Benchmark for Ba2Pd5Ge4 (Cmce)

### Volume
| source | value | notes |
|---|---|---|
| DFT (r2SCAN) | 21.14 Å³/atom | calculated |
| expt. | 20.69 Å³/atom | 173 K, diffraction |